Computed values

Ti2V2O9 (titanium vanadium oxide) (space group C2/m) / r2SCAN / atomic volume 12.5 Å^3/atom
CuNi(CN)4 (space group Cmcm) / r2SCAN+rVV10 / atomic volume 14.5 Å^3/atom
KCu32Ag6 (space group P-3m1) / r2SCAN / atomic volume 14.2 Å^3/atom
NaLi2Sr8Cu2Si4I2Cl3 (space group R-3m) / r2SCAN+rVV10 / atomic volume 27.2 Å^3/atom
Ca12Be17O29 (calcium beryllium oxide) (space group F-43m) / r2SCAN / atomic volume 11.7 Å^3/atom; vs experiment: volume 11.89 Å³/atom (diffraction)
Sc2ZrTaRu4 intermetallic (space group P4/mmm) / r2SCAN / atomic volume 16.3 Å^3/atom
CdAl intermetallic (space group P-3m1) / r2SCAN+rVV10 / atomic volume 18.8 Å^3/atom
CaNb2Ga4 intermetallic (space group I4/mmm) / r2SCAN / atomic volume 18.2 Å^3/atom
Ba3Sr(O2)4 (space group C2/m) / r2SCAN+rVV10 / atomic volume 15.7 Å^3/atom
CaLa4Si3O13 (space group P-3) / r2SCAN+rVV10 / atomic volume 13.6 Å^3/atom
LaVO4 (space group P21/c) / HSE06 / atomic volume 13.9 Å^3/atom; vs experiment: volume 13.91 Å³/atom (diffraction)
Ga4Al12As15Te (space group I-43m) / r2SCAN / atomic volume 23.2 Å^3/atom